{"formula": "Ge2N2O", "sg": "#36", "case": "-1% strain applied along the [010] axis", "xc": "PET-MAD-S 1.6 (machine-learned potential)", "volume [Å³/atom]": 13.6, "observed": "unstrained Ge2N2O (Cmc21): volume 13.68 Å³/atom (diffraction)"}